Task: estimate the r2SCAN meta-GGA result for the (10-10) surface of Hf2ZrCN2 (space group P-3m1) (8.4 Å film).
Answer: work function 3.87 eV

Q: What does HSE06 hybrid DFT give for a 2D slab of rhombohedral graphite (carbon) (space group R-3m) (3-layer stack) (remark: doubtful: the step to a band edge, which was taken from another method's bands, may not hold here)?
A: The work function is 4.36 eV.
Experiment gives C (graphene, P63/mmc) a work function of 4.6 eV (monolayer).

Q: What does DFT-LDA give for a hexagonal intermetallic Mg5Pb(10-10) slab (space group P-62m) (film thickness 14.5 Å)?
A: The work function is 3.60 eV.

Q: What does DFT (PBEsol) give for a hexagonal intermetallic YPtGa(10-10) slab (space group P-62m) (film thickness 18.9 Å)?
A: The work function is 3.37 eV.

Q: What does DFT (PBEsol) give for the (0 1 0) face of orthorhombic titanium palladium silicide (TiPdSi2) (space group Pmc21) (film thickness 9.5 Å)?
A: The work function is 4.71 eV.

Q: What does PBE+D3(BJ) give for a 2D slab of trigonal Al2PbGeI2 (space group P3m1) (1-layer slab) (remark: doubtful)?
A: The work function is 3.87 eV.

Q: What does r2SCAN meta-GGA give for the (0 1 0) face of monoclinic iron nickel boride (FeNiB2) (space group P21/m) (film thickness 9.1 Å)?
A: The work function is 5.26 eV.

Q: What does DFT (PBEsol) give for the (100) surface of TiNiGe2 (space group Pmn21) (3.9 Å film)?
A: The work function is 4.54 eV.

Task: estimate the rVV10 result for a 2D slab of Al2GeI2.
Answer: work function 4.79 eV

Task: estimate the DFT (PBEsol) result for a trigonal HfMoCN(11-20) slab (space group P3m1) (film thickness 5.9 Å).
Answer: work function 3.97 eV

Task: estimate the PW91 result for a 2D slab of orthorhombic tungsten disulphide (space group Pmn21) (2-layer stack).
Answer: work function 5.66 eV
Experimentally, WS2 (2H monolayer, P63/mmc) has a work function of 4.2 eV (monolayer, UPS).

Task: estimate the DFT (PBEsol) result for a film with its surfaces parallel to the (110) planes of intermetallic PbBi (thickness ≈ 12 Å, indexed as {100} in the underlying cubic cell, Zn substituted for the outermost Pb).
Answer: work function 4.27 eV